DFT results

ordered WSe$_{1.75}$Te$_{0.25}$ in P3m1, biaxially strained by -3.6% in the (0001) plane
functional: PBE+D3(BJ)
atomic volume: 19.2 Å^3/atom

Pb2ZrHfO6 in Pmm2
functional: optB88-vdW
atomic volume: 14.6 Å^3/atom

niningerite (MgS)
functional: GGA-PBE
atomic volume: 17.9 Å^3/atom
experiment: volume 17.61 Å³/atom (diffraction)

ordered Zr$_{0.75}$Hf$_{0.25}$O$_{2}$ in Amm2
functional: r²SCAN
atomic volume: 11.2 Å^3/atom